{"formula": "Fe2P2O7", "sg": "P2_1/c", "xc": "SCAN", "magnetic moment [μ_B/atom]": 0.7}
{"formula": "CsNa2TaTeSe3", "sg": "Cm", "xc": "GGA-PBEsol", "cell volume per atom [Å³ per atom]": 33}
{"formula": "CsInCdCl6 (cesium indium cadmium chloride)", "sg": "P312", "xc": "PET-OMAD-S (machine-learned potential)", "bulk elastic modulus [GPa]": 16}
{"formula": "ordered Ba0.25Sr0.75Se0.25Te0.75", "sg": "Amm2", "case": "under biaxial strain of -2% in the (010) plane", "xc": "mTASK", "remark": "doubtful", "CBM effective mass [m_e]": 0.37}
{"formula": "YMn2SnSi (yttrium manganese tin silicide)", "sg": "I4mm", "case": "+2% uniaxial strain parallel to [110]", "xc": "PET-OMat-S (machine-learned potential)", "E_strain [meV per atom]": 3.235, "uniaxial normal stress (compression negative) [GPa]": 2.768}
{"formula": "MnFe2MgN", "sg": "P4/mmm", "case": "-1% biaxial strain in the (001) plane", "xc": "HSE", "computed VBM–CBM gap [eV]": 0.0}
{"formula": "MoSiO2", "sg": "P3m1", "xc": "PBEsol+DMFT", "largest lasting magnetic moment of any d shell in the paramagnetic regime [μ_B]": 0.102, "largest instantaneous d-shell magnetic moment [μ_B]": 1.626, "quasiparticle mass enhancement factor m*/mb": 1.103}
{"formula": "YFeB (yttrium iron boride)", "sg": "P4/nmm", "xc": "r²SCAN", "remark": "doubtful: it relaxed to a cell whose proportions differ from the given one's by over 8%", "magnetic moment [μ_B/atom]": 0.5}
{"formula": "Mg3Sc2O6", "sg": "R3m", "xc": "r²SCAN", "mh* (harmonic average over directions) [m_e]": 1.412, "G_VRH [GPa]": 61.19, "VRH Young's modulus [GPa]": 160.8, "elastic modulus C11 [GPa]": 244.4, "elastic modulus C12 [GPa]": 138.2}
{"formula": "Nb2Ta5", "sg": "R-3m", "xc": "PBEsol+DMFT", "computed VBM–CBM gap [eV]": 0.0}
{"formula": "RbLiPtF6 (rubidium lithium platinum fluoride)", "sg": "P312", "xc": "AM05", "G_VRH [GPa]": 9.84, "VRH Young's modulus [GPa]": 25.65, "elastic modulus C11 [GPa]": 34.45, "elastic modulus C12 [GPa]": 15.65, "elastic modulus C13 [GPa]": 15.08}
{"formula": "Na2BeSnP2 (sodium beryllium tin phosphide)", "sg": "P3m1", "xc": "HSE", "CBM effective mass [m_e]": 0.41}
{"formula": "Hf2NiSi2 (hafnium nickel silicide)", "sg": "C2/m", "xc": "HSE", "E_f [eV/atom]": -0.9}
{"formula": "intermetallic TiMn2Pt", "sg": "P4/mmm", "case": "parallel spins", "xc": "GGA-PBEsol", "lattice constant a [Å]": 3.747, "cell length c [Å]": 3.764, "theoretical density [g/cc]": 11.09, "mean nearest-neighbour (NN) spacing [Å]": 2.649}
{"formula": "ZrP2O6H2", "sg": "P-3m1", "xc": "r²SCANh", "computed lowest direct bandgap [eV]": 5.908}
{"formula": "intermetallic Cu5Al2", "sg": "I4/mmm", "case": "P = 2.5 GPa", "xc": "MN12-L", "N(E) within ~0.2 eV of EF [states/eV per atom]": 0.250}
{"formula": "PdPt2NiGe2", "sg": "P3m1", "xc": "OFR2", "computed VBM–CBM gap [eV]": 0.0}
{"formula": "HfS3 (hafnium sulfide)", "sg": "P2_1/m", "case": "+3% uniaxial strain parallel to [100]", "xc": "DFT-LDA", "mh* (harmonic average over directions) [m_e]": 0.718, "E_strain [meV per atom]": 6.264, "uniaxial normal stress (compression negative) [GPa]": 3.405}
{"formula": "C10H8I2N2Pd", "sg": "C2/c", "xc": "GGA-PBEsol", "CBM effective mass [m_e]": 2.20}
{"formula": "InGa4AlP6 (indium gallium aluminum phosphide)", "sg": "Pmm2", "xc": "HSE", "lattice constant a [Å]": 3.907, "b [Å]": 3.909, "cell length c [Å]": 16.65, "theoretical density [g/cc]": 3.961, "mean nearest-neighbour (NN) spacing [Å]": 2.384, "shortest P–neighbor distance in the first coordination shell [Å]": 2.365}
{"formula": "cubic Na3SbSe4", "xc": "GGA-PBEsol", "lowest ω_opt(Γ) (< 0 if imaginary) [cm^-1]": 57.64, "extraordinary minus ordinary refractive index": 0.000}
{"formula": "MnH2 (manganese hydride)", "sg": "I4/mmm", "case": "P = 5 GPa", "xc": "GGA-PBEsol", "remark": "not the ground state", "N(E) within ~0.4 eV of EF [states/eV per atom]": 0.729, "largest atomic spin magnetic moment [μ_B]": 1.980, "element-resolved orbital moment for the most magnetic element [μ_B]": 0.013}
{"formula": "Y3Ga2SnGe", "sg": "Cm", "xc": "r²SCAN", "cell volume per atom [Å³ per atom]": 23}
{"formula": "tetragonal SrCuO2", "case": "under biaxial strain of -2.4% in the (100) plane", "xc": "r²SCAN", "cell length c [Å]": 3.366, "theoretical density [g/cc]": 5.969, "mean nearest-neighbour (NN) spacing [Å]": 2.085, "shortest Sr–neighbor distance in the first coordination shell [Å]": 2.543, "distance from Sr to its farthest first-shell neighbor [Å]": 2.603, "lattice strain Δd/d0 of the (100) planes [%]": 1.655, "measured": "unstrained SrCuO2 (Cmcm): density = 5.32 g/cm³ (single crystal, X-ray density); unstrained SrCuO2 (P4/mmm): a = 3.928, c = 3.433 Å"}
{"formula": "ordered Zn0.5Hg0.5Se", "sg": "P2_1/m", "xc": "rev-vdW-DF2", "Se-site bond distance averaged over the first neighbor shell [Å]": 2.576}
{"formula": "Pb2ZnTe3 (lead zinc telluride)", "sg": "Immm", "xc": "GGA-PBEsol", "cell volume per atom [Å³ per atom]": 30}
{"formula": "MgPt4PdSb (magnesium platinum palladium antimonide)", "sg": "P4/mmm", "case": "ε_biax = +1.5% in the (001) plane, all other strains zero", "xc": "r²SCAN", "remark": "doubtful", "E_strain [meV per atom]": 9.050}
{"formula": "Ba4CuPdSi6 (barium copper palladium silicide)", "sg": "Fmm2", "xc": "SevenNet-0 (machine-learned potential)", "G_VRH [GPa]": 18.78, "VRH Young's modulus [GPa]": 50.15, "Poisson's ratio (Voigt–Reuss–Hill average)": 0.335, "speed of sound (longitudinal, polycrystalline) [km/s]": 3.992, "polycrystalline transverse sound velocity [km/s]": 1.989, "Debye characteristic temperature from elastic data [K]": 224.6}
{"formula": "C4H5N3O2", "sg": "P1", "case": "P = 8 GPa", "xc": "DFT-LDA", "computed VBM–CBM gap [eV]": 1.8}
{"formula": "intermetallic TiRuRhTl", "sg": "F-43m", "xc": "GGA-PBEsol", "bulk elastic modulus [GPa]": 205}
{"formula": "ordered Al4.5In1.5N", "sg": "P-3m1", "xc": "TM", "N(E) within ~0.4 eV of EF [states/eV per atom]": 0.350}
{"formula": "Ga2In2B2AsSb5", "sg": "Pmm2", "case": "P = 3 GPa", "xc": "r²SCAN", "distance from Ga to its farthest first-shell neighbor [Å]": 2.596, "volumetric strain [%]": -4.265}